Calculations on the (203) surface of Mg3Ga2Ge3 (Pnma) with r²SCAN yield an electron work function of 3.9 eV. With r²SCAN, we obtain for TiMn2 (P63/mmc) a ΔHf of -0.1 eV/atom. Measurements on it find a formation enthalpy of -87 kJ/mol (give or take 0.023, at 298 K, by drop calorimetry).